crystal & space group & functional & remark & E_form [eV/atom] & experiment \\
\hline
cubic K₂GeF₆ & - & MS-B86bl & - & -2.6 & K2GeF6 (P-3m1): formation enthalpy -2603 kJ/mol, or -2.998 eV per atom (at 298 K, by solution calorimetry) \\
orthorhombic Cu3 Ni3 Sn2 & Pmmm & GGA-PBEsol & - & -0.1 & - \\
orthorhombic Al2 O4 Sr1 & Ama2 & SCAN & doubtful: it includes the strain energy of another functional's geometry & -3.4 & Al2 O4 Sr1 (P21): formation enthalpy -2338.9 kJ/mol, or -3.463 eV/atom (298 K) \\
In4NP2Sb & Pmm2 & PET-MAD-S 1.6 (machine-learned potential) & - & -0.1 & - \\
Mn2FeAl2B2 & Cmmm & r²SCAN & doubtful: it includes the strain energy of another functional's geometry & -0.3 & - \\
orthorhombic ordered MnAl₂.₅Ga₀.₅ & Pbam & GGA-PBEsol & not the ground state & -0.1 & - \\
monoclinic O7 Ti2 Tl2 & C2/m & SCAN+rVV10 & - & -2.2 & - \\
In2SeS & R3m & PET-OMat-S+D3(BJ) (machine-learned potential) & - & -0.5 & - \\